- U4Zn7Ga6 (#229): GGA-PBE cell volume per atom 18.9 Å^3/atom
- Rb2KMoF6 (#225): GGA-PBE maximum atomic magnetic moment μ_max 1.69 μ_B, magnetic polarization J 0.00 T, E(lowest non-FM order) − E(FM) -1 meV per magnetic atom
- Li2La6As7 (#148): r²SCAN mass per unit volume 5.44 g/cm3, decomposition energy (negative if stable) 100 meV/atom, E_coh 4.64 eV/atom, DOS at the Fermi level 0.56 per eV per atom
- ordered Rb0.6K0.4I (#12): r²SCAN+rVV10 net spin moment 0.00 μ_B/atom
- Tl3Au4Te3 (P-1): r²SCAN+rVV10 lowest intraband plasma frequency over all polarization directions 2.63 eV, ωp (maximum over directions) 3.25 eV, r.m.s. velocity on the Fermi surface 6.74 10⁵ m/s, ρ × λ 42.1 10⁻¹⁶ Ω m², resistivity–mean free path product along the most favorable axis 34.6 10⁻¹⁶ Ω m², highest ρλ among the transport axes 47.8 10⁻¹⁶ Ω m²
- Sr2FeRhO6 (#139): r²SCAN mass per unit volume 6.04 g/cm3, decomposition energy (negative if stable) 17 meV/atom, E_coh 5.13 eV/atom, DOS at the Fermi level 0.25 per eV per atom
- KYbSi2O6 (#15): r²SCAN ΔEf -3.06 eV/atom
- NaZnF3 (Pnma): r²SCAN mass per unit volume 4.18 g/cm3, decomposition energy (negative if stable) -28 meV/atom, E_coh 3.81 eV/atom
- BaCuSn (#194): r²SCAN cell volume per atom 30.2 Å^3/atom
- CaGe2F6 (Fdd2): GGA-PBE cell volume per atom 26.8 Å^3/atom
- Li6BBiN2 (#1): r²SCAN theoretical VBM–CBM gap 1.91 eV
- LiNbO3-type MgTiO3 (R3c): r²SCAN bulk modulus B0 176 GPa [experimental value: MgTiO3 (R-3): bulk modulus 161 GPa (single crystal, high-pressure single-crystal X-ray diffraction)]
- LiOH (anhydrous lithium hydroxide) (#1): r²SCAN net spin moment 0.00 μ_B/atom
- Ba2SrMoO6 (#148): r²SCAN ΔEf -2.87 eV/atom
- MgMnO3 (#161), transition: Curie: r²SCAN+U fit to orders, Monte Carlo Curie temperature from energy mapping 103 K
- FeB3O6 (R-3c): r²SCAN+U ΔEf -2.35 eV/atom
- LaYNi4 (#216): GGA-PBEsol cell volume per atom 15.3 Å^3/atom
- V2H (divanadium hydride) (#21): r²SCAN theoretical VBM–CBM gap 0.00 eV [experimental value: VH0.5 (alloy): band gap 0 eV (a metal, no gap)]
- Ca2NiTeO6 (#14): r²SCAN+U net spin moment 0.00 μ_B/atom
- TiRuAs (P31m): r²SCAN+rVV10 cell volume per atom 14.8 Å^3/atom
- LiMnO2 (lithium manganese dioxide) (#5): r²SCAN mass per unit volume 4.42 g/cm3, decomposition energy (negative if stable) 49 meV/atom, E_coh 4.77 eV/atom, DOS at the Fermi level 0.11 per eV per atom [experimental value: LiMnO2 (orthorhombic, Pmmn): density 4.2 g/cm³]
- SrFe2O4 (#8): a switching path (energies and Berry phases in r²SCAN) intrinsic coercive field 2.8 MV/cm
- Ni3Zn (#139): r²SCAN maximum atomic magnetic moment μ_max 0.54 μ_B, magnetic polarization J 0.34 T, Fermi-level spin polarization magnitude 43 %, E(lowest non-FM order) − E(FM) 11 meV per magnetic atom
- TiMoCrB6 (#160), spin-paired calculation: r²SCAN ΔEf -0.61 eV/atom